DFT results

Compound, Case, Method, Cell volume per atom [Å³/atom], lab value
A15 AuZr3, -1% biaxial strain in the (110) plane, EAM (force field), 22.9, unstrained AuZr3 (Pm-3n): volume = 20.64 Å³/atom (diffraction)